Compound & Space group & System & Functional & Result & experiment \\
\hline
antiperovskite SnCa3O & - & - & HSE06 & calculated band gap 0.45 eV & - \\
Al6NP2As3 & P3m1 & - & GFN1-xTB (tight binding) & atomic volume 20.0 Å³/atom & - \\
BiNaS2 & R-3m & -1% biaxial strain in the (0001) plane & HSE06@PBE & calculated band gap 2.14 eV & BiNaS2 (alloy, Fm-3m): band gap = 1.4 eV (nanostructure, optical absorption) \\
Co4GeSi3 & R3 & +2% biaxial strain in the (10-10) plane & PET-OMat-S+D3(BJ) (machine-learned potential) & atomic volume 11.1 Å³/atom & - \\
norsethite MgBaC2O6 & R-3m & +1.5% biaxial strain in the (10-10) plane & HSE06@PBE & calculated band gap 6.15 eV & - \\
MnO2 & P42nm & - & r²SCAN & atomic volume 9.2 Å³/atom & MnO2 (P42/mnm): volume = 9.25 Å³/atom (diffraction) \\
romarchite (SnO) & - & -2.25% biaxial strain in the (001) plane & TPSS & density of states N(E) averaged over approximately E_F ± 0.2 eV 0.065 states/eV per atom & - \\
TaZr4C5 & I4/mmm & - & PBE & density of states N(E) averaged over approximately E_F ± 0.2 eV 0.199 states/eV per atom & - \\